crystal	symmetry	functional	average volume per atom [Å^3/atom]	measured
rutile TaO2	P42/mnm	r2SCAN meta-GGA	12	TaO2 (I41/a): volume 11.31 Å³/atom (diffraction)
rhombohedral Ba2CdO2S	R3m	r2SCAN meta-GGA	23	-
monoclinic CaPb2IrO6	P2_1/c	r2SCAN meta-GGA	14	-
triclinic Al3BO6	P-1	r2SCAN+U	9	-